Simulation summary

Formula & Symmetry & Case & observed & Method & Remark & Result \\
\hline
Ba2Co3P4 & Ibam & - & - & DFT (PBE) & - & mean atomic volume 21.6 Å³/atom \\
Co$_{2}$NiCu & I4/mmm, #139 & - & - & EAM (force field) & - & lowest optical phonon frequency at Γ (imaginary shown as negative) 199.1 cm-1 \\
SiGe & P63mc & -4.5% biaxial strain in the (11-20) plane & - & Tersoff (force field) & - & mean atomic volume 19.9 Å³/atom \\
Mg2HgZnTe4 & R3m & - & - & DFT-LDA & - & effective mass of electrons 0.08 m₀ \\
HfNbO4 & R-3m & - & - & DFT (PBE) & - & formation energy per atom -2.88 eV/atom \\
Ba2CeRuO6 & Fm-3m & - & - & DFT (PBEsol) & - & theoretical energy gap 0.00 eV \\
gadolinium cuprate (Gd$_{2}$CuO$_{4}$) & I4/mmm, #139 & -0.5% [001] uniaxial strain & unstrained Gd2CuO4 (I4/mmm): volume 12.75 Å³/atom (diffraction) & DFT (PBE) & - & mean atomic volume 13.0 Å³/atom \\
CuCdZn$_{4}$O$_{6}$ & Cm, #8 & - & - & r2SCAN meta-GGA & - & net spin moment 0.08 Bohr magnetons per atom \\
InGa2P3 & Cm & +1.5% uniaxial strain along [100] & - & r2SCAN meta-GGA & - & hole effective mass (harmonic mean over directions) 0.280 m₀ \\
Ba$_{4}$AlSn$_{3}$ & Pmm2, #25 & ε$_{biax}$ = +1.2% in the (001) plane & - & DFT (PBE) & - & mean atomic volume 40.4 Å³/atom \\
Ca$_{2}$ZrHfO$_{6}$ & P4/mmm, #123 & - & - & SevenNet-l3i5 (machine-learned potential) & - & Voigt–Reuss–Hill shear modulus 85.40 GPa; E$_{Hill}$ 218.1 GPa; C$_{11}$ 270.6 GPa; C$_{12}$ 146.0 GPa; C$_{13}$ 72.62 GPa; C$_{33}$ 342.9 GPa \\
Ti$_{2}$HfCN$_{2}$ & Immm, #71 & at 8 GPa & - & DFT (PBE) & - & longest Ti bond length in the first coordination shell 2.195 Å; relative change in volume ΔV/V$_{0}$ -2.891 % \\
ZrTi$_{3}$Si$_{3}$Ge & Pm, #6 & - & - & DFT-LDA & - & mean density of states in a window of roughly ±0.2 eV centred on E$_{F}$ 0.313 states/eV per atom \\
RuCo$_{2}$Ni$_{2}$Si$_{10}$ & R$\bar{3}$m, #166 & ε$_{biax}$ = +2% in the (0001) plane & - & SevenNet-l3i5 (machine-learned potential) & - & strain energy 5.014 meV atom⁻¹; mean in-plane stress σ$_{∥}$ (positive = tensile) 2.966 GPa \\
IrCu$_{3}$ & C2/m, #12 & - & - & DFT (PBEsol) & - & mean atomic volume 12.2 Å³/atom \\
Ta$_{5}$P$_{6}$ & P6$_{3}$/mcm, #193 & +3% [11$\bar{2}$0] uniaxial strain & - & DFT-LDA & - & mean density of states in a window of roughly ±0.4 eV centred on E$_{F}$ 0.429 states/eV per atom \\
CrMnO$_{4}$ & Cmmm, #65 & - & Mn0.5Cr0.5O2 (alloy, orthorhombically distorted rutile, CaCl2 type, Pnnm): saturation moment per atom 0.107 μB & revPBE & - & net spin moment 0.16 Bohr magnetons per atom \\
CdZnSi$_{2}$O$_{6}$ & R3, #146 & ε$_{biax}$ = +4.5% in the (0001) plane & - & GLLB-SC & doubtful & hole effective mass (harmonic mean over directions) 2.538 m₀ \\
Ru3IrO8 & C2/m & +0.75% biaxial strain in the (001) plane & - & BLYP & - & mean density of states in a window of roughly ±0.4 eV centred on E$_{F}$ 0.593 states/eV per atom; strain energy 1.167 meV atom⁻¹; mean in-plane stress σ$_{∥}$ (positive = tensile) 2.246 GPa \\
LuNi$_{5}$ & P6/mmm, #191 & -1% [1$\bar{1}$00] uniaxial strain & - & DFT (PBEsol) & - & net spin moment 0.27 Bohr magnetons per atom \\
marcasite-type iron diselenide & Pnnm, #58 & - & - & HSE06 hybrid DFT & doubtful & theoretical lowest direct bandgap 2.108 eV \\
sodium plumbite (Na$_{2}$PbO$_{2}$) & C2/c, #15 & - & - & SCAN & - & mean atomic volume 19.0 Å³/atom \\
CoIr$_{2}$ & P$\bar{3}$m1, #164 & ε$_{biax}$ = +1% in the (0001) plane & - & DFT (PBEsol) & - & relative change in the (0001) interplanar spacing -0.512 % \\
Pb$_{2}$TiTaO$_{6}$ & P4/mmm, #123 & - & - & MACE-MPA-0 (machine-learned potential) & - & C$_{44}$ 65.07 GPa \\
ordered GaTe$_{0.5}$Se$_{0.5}$ & P$\bar{6}$m2, #187 & P$\bar{6}$m2-type order, 35% pairs of dissimilar atoms & - & PBE+D3(BJ) & - & mean atomic volume 27.3 Å³/atom \\
ordered Ba$_{0.5}$Ca$_{0.5}$F$_{2}$ & R$\bar{3}$m, #166 & - & - & PET-MAD-S 1.6+D3(BJ) (machine-learned potential) & - & mean atomic volume 16.4 Å³/atom \\
LiAg$_{2}$Cd & Fm$\bar{3}$m, #225 & - & - & WC & - & mean density of states in a window of roughly ±0.2 eV centred on E$_{F}$ 0.300 states/eV per atom; average band velocity magnitude at E$_{F}$ 11.85 10⁵ m/s \\
ordered GeSe$_{0.5}$Te$_{0.5}$ & Cm, #8 & ε$_{biax}$ = -1% in the (010) plane & - & DFT (PBEsol) & - & strain energy 1.670 meV atom⁻¹; mean in-plane stress σ$_{∥}$ (positive = tensile) -1.057 GPa \\
Sn3S4Se2 & P3m1 & +3.6% biaxial strain in the (0001) plane, other dimensions held & - & PBE+D3(BJ) & - & mean nearest-neighbour distance 2.661 Å; minimum first-shell distance around S 2.635 Å; longest S bond length in the first coordination shell 2.646 Å \\
Ni$_{6}$PbO$_{8}$ & I4/m, #87 & - & - & PBE+U & - & formation energy per atom -0.98 eV/atom \\
barium aluminum niobate (Ba$_{2}$AlNbO$_{6}$) & Fm$\bar{3}$m, #225 & - & - & GW (G₀W₀@PBEsol) & - & theoretical lowest direct bandgap 4.630 eV \\
Mn$_{2}$GaAlPb$_{2}$ & P4mm, #99 & - & - & DFT (PBEsol) & - & mean density of states in a window of roughly ±0.2 eV centred on E$_{F}$ 0.493 states/eV per atom; near-E$_{F}$ spin polarization 26.75 %; maximum local spin moment 2.453 μ_B \\